Calculated properties

Calculations on LiSiBO4 in I-4, No. 82 (gap: HSE06, wavelength: 589, thickness: 500) with an independent-particle absorption spectrum (r2SCAN+rVV10, shifted to HSE06's gap) yield a calculated energy of the absorption threshold above the fundamental gap of 0.56 eV, a real refractive index (589 nm) of 1.60 and an optical anisotropy Δn (589 nm) of 0.002.

Calculations on HgAl2S4 in I-4 with r²SCAN yield a κ_L along the highest-κ direction at 300 K (r2SCAN, BTE) of 2.62 W/mK.

With r²SCAN, we obtain for Cu2SnTe3 in Imm2, No. 44 (remark: only rough, in a semimetal) a ratio of the second-largest to the largest principal plasma energy of 0.78.

Calculations on Ti2AlN MAX phase with G0W0 from r2SCAN yield a hot-electron lifetime at 2 eV (G0W0) of 5.3 fs, an electron λ_inel (2 eV, G₀W₀) of 1.4 nm, an electron λ_inel (5 eV, G₀W₀) of 0.5 nm, a G0W0 hole lifetime at 2 eV of 5.3 fs and a hole λ_inel (2 eV, G₀W₀) of 1.81 nm.

Calculations on Sc3Cu4Si4 in Immm, No. 71 with r²SCAN yield a volume per atom of 15 Å^3/atom.

Experiment gives ZnCr2O4 (Fd-3m) a density of 5290 kg/m³, or 5.29 g/cm³. Calculations on ZnCr2O4 in Fd-3m, No. 227 with r2SCAN+U yield a density of 5.36 g/cm³ and a formation energy ΔE_cp relative to the most competing phases of -66 meV/atom.

With an independent-particle absorption spectrum (r2SCAN, shifted to HSE06's gap), we obtain for Mn2CrO4 in C2/c, No. 15 an IPA birefringence Δn(0) in the static limit of 0.161, a polarization anisotropy of the absorption onset of 0.06 eV, a zero-frequency IPA refractive index n(0) of 2.22, an ε_∞ (IPA) of 4.93, a photovoltaic efficiency limit for an absorber thickness of 50 nm of 3.4 % and a calculated energy of the absorption threshold above the fundamental gap of 0.08 eV.

Calculations on VO2(M1) with r²SCAN yield a highest magnetic moment on any atom of 0.86 Bohr magnetons and a magnetization of 0.40 T.

With r²SCAN, we obtain for NaFe2Mo2O8(OH)·H2O in Cm, No. 8 an enthalpy of formation of -1.7 eV/atom.

With HSE06, we obtain for kesterite Ag2ZnSnS4 a HSE06 Fermi surface complexity factor for electrons of 0.9, a smallest principal electron effective mass (HSE06) of 0.19 m₀, a largest principal electron effective mass (HSE06) of 0.20 m₀, a minimum vertical separation between the two lowest conduction bands near the CBM (HSE06) of 1.96 eV, an assured electron Fermi-surface complexity factor N_v*K* at the HSE06 level of 0.9 and an assured conduction-band density of states effective mass at the HSE06 level of 0.19 m₀.

With r²SCAN, we obtain for Ga4SnSb2Se (100) in I-4, No. 82 a surface energy of 0.6 J m-2.

With DD-RSH-CAM with spin-orbit coupling, we obtain for Li3NbO4 in I-43m, No. 217 a calculated DD-RSH-CAM minimum direct gap minus fundamental gap of 0.00 eV.

With r2SCAN, harmonic, we obtain for Zr8Al in I4/mmm, No. 139 a lowest zone-centre optical mode frequency calculated with r2SCAN (negative if imaginary) of 83 cm^-1, an ω_max(Γ) (r2SCAN, no LO-TO splitting) of 260 cm^-1, a lowest r2SCAN phonon frequency at zone-boundary points q = G/2 (negative if imaginary) of 61 cm^-1, a r²SCAN minimum phonon frequency (negative if imaginary, otherwise set to 0) of 0 cm^-1, a maximum phonon wavenumber at the r2SCAN level of 268 cm^-1 and a first moment of the normalized r2SCAN phonon density of states of 138 cm^-1.

With r²SCAN, we obtain for PuRuB4 (021) in Cmmm, No. 65 a work function of 3.4 eV.

With r²SCAN, we obtain for BaSrCoN2 in C2/m, No. 12 an enthalpy of formation of -0.6 eV/atom.

With r²SCAN, we obtain for double perovskite Sr2GdRuO6 a modulus of rigidity of 67 GPa and an elastic modulus (E) of 175 GPa.

Calculations on Pd8Se in I4/mmm with r2SCAN, from the optical spectrum yield a plasma frequency ω_p of the free electrons of 3.96 eV.

Calculations on Rb3Ag3P2 in R-3m, No. 166 with AMSET without the carriers' screening of phonons (r2SCAN's bands fitted to HSE06's, with spin-orbit coupling) yield a μ_p at 600 K from AMSET of 2 cm2/V·s, a peak thermoelectric power factor (PF) for holes calculated with AMSET at 600 K of 6.8 μW/(cm K²), an AMSET thermopower at 600 K for 10¹⁹ cm⁻³ hole doping of 547 μV/K, a peak p-type ZT at 600 K with an assumed lattice thermal conductivity of 0.36, a second-best-axis μ_p at 600 K computed with AMSET of 2 cm2/V·s and an intrinsic hole–polar-phonon scattering rate at 600 K of 450.3 per ps.

As measured, Mn2AlB2 (Cmmm) has a volume of 9.35 Å³/atom (diffraction). With r²SCAN, we obtain for MAB phase Mn2AlB2 in Cmmm a volume per atom of 10 Å^3/atom.

Calculations on Ni2BeSi in Fm-3m, No. 225 with r²SCAN yield an enthalpy of formation of -0.5 eV/atom.

With r²SCAN, we obtain for Cr2UO6 in P-31m a bulk modulus K of 221 GPa.

With G0W0 from r2SCAN, we obtain for InAlSe3 in P6_1, No. 169 a G0W0 onset of fast impact ionisation for electrons of 6.54 eV, a calculated E_g (G0W0, as used in the ionization rates) of 3.03 eV, an onset of fast hole impact ionization (II) in one-shot GW of 4.1 eV and a G0W0 electron lifetime at 15 eV above the CBM of 0.60 fs.

Calculations on BiGeTe3 in P-31m, No. 162 with r2SCAN+D4 yield a density of 6.40 g/cm³ and a formation energy ΔE_cp relative to the most competing phases of -33 meV/atom.

With HSE06, we obtain for Sr2OsH6 in Fm-3m, No. 225 a calculated minimum direct band gap of 3.73 eV.

Calculations on Li11TiP5 in Cm with r²SCAN yield a volume per atom of 15 Å^3/atom.

Calculations on Cu2MgGeTe4 in I-42m, No. 121 with Meep, on r2SCAN+rVV10 with the gap of HSE06 yield a wire-grid extinction ratio (ER) at λ = 193 nm of 26.2 dB and a transmission of the wire grid at 193 nm of 30 %.

With Boltzmann equation in r2SCAN, we obtain for BeSnP2 in I-42d, No. 122 a ratio of coherence conductivity κ_c to total lattice thermal conductivity κ_L at 300 K (BTE with the r2SCAN functional) of 0.39 %, a r2SCAN anisotropy ratio (max/min) of the lattice thermal conductivity κ_L at 300 K of 1.12, a lowest directional κ_L at 300 K (r2SCAN) of 33.05 W/mK, a mean fractional phonon linewidth ⟨Γ/ω⟩ at T = 300 K from r²SCAN of 0.3 % and a Tr(κ_L)/3 at 300 K from DFT (r2SCAN) and the Boltzmann transport equation of 35.66 W/mK.

Calculations on SrPrCoO4 in I4mm, No. 107 with r²SCAN yield an enthalpy of formation of -2.7 eV/atom.

Calculations on HfSi2O6 in C2/c, No. 15 with Boltzmann equation in r2SCAN yield a ratio of coherence conductivity κ_c to total lattice thermal conductivity κ_L at 300 K (BTE with the r2SCAN functional) of 2.81 %, a max/min LTC anisotropy at 300 K (DFT-r2SCAN + BTE) of 1.60, a worst-direction phonon thermal conductivity k_ph at 300 K (Boltzmann transport, r2SCAN) of 8.45 W/mK, an average phonon linewidth-to-frequency ratio at 300 K from the Boltzmann transport equation with r2SCAN of 1.11 % and an orientationally averaged κ_lat at 300 K from r2SCAN of 10.4 W/mK.

With r²SCAN, we obtain for GdTaSi in I4/mmm, No. 139 a density of 9.65 g/cm³, a formation energy ΔE_cp relative to the most competing phases of 43 meV/atom, an atomization energy per atom of 6.15 eV/atom and a total density of states (TDOS) at E_F of 0.55 per eV per atom.

Calculations on PmZn3 in P6_3/mmc, No. 194 with isotropic Eliashberg theory in r2SCAN yield an isotropic Eliashberg T_c of 2.4 K.

Calculations on CuAl2-type Ta2Ni (103) (spin polarization neglected) with r²SCAN yield a surface energy of 3.0 J m-2.